Computed values

With PBE, we obtain for ferroelectric LiTaO₃ [#161] (+1.5% strain applied along the [112̄0] axis) an a-axis lattice constant of 5.204 Å, a c-axis length of 13.87 Å, a theoretical density of 7.165 g cm⁻³, a mean NN distance of 1.954 Å, a smallest first-neighbour distance of tantalum of 1.919 Å and a longest center-to-vertex distance in the Ta coordination polyhedron of 2.105 Å. Experiment gives unstrained LiTaO3 (R3c) a = 5.159, c = 13.745 Å (powder XRD). Experiment gives unstrained LiTaO3 (trigonal, R3c) a density of 7.45 g/cm³ (single crystal, 298 K).
With r2SCAN, we obtain for SrInVO₄ [#107] (remark: doubtful: the cells may be in different spin or electronic states, so their differences needn't come from the stated change) an a-axis lattice constant of 3.802 Å, a c-axis length of 12.73 Å, a theoretical density of 5.727 g cm⁻³, a mean NN distance of 2.085 Å, a smallest first-neighbour distance of indium of 2.524 Å and a longest center-to-vertex distance in the In coordination polyhedron of 2.720 Å.